Simulation summary

| compound | space group | system | functional | theoretical E_g [eV] | experiment |
|---|---|---|---|---|---|
| chalcopyrite AgInSe2 | I-42d | without spin polarization | r²SCAN+rVV10 | 0.37 | AgInSe2 (I-42d): band gap = 1.22 eV (single crystal, 295 K, optical absorption edge) |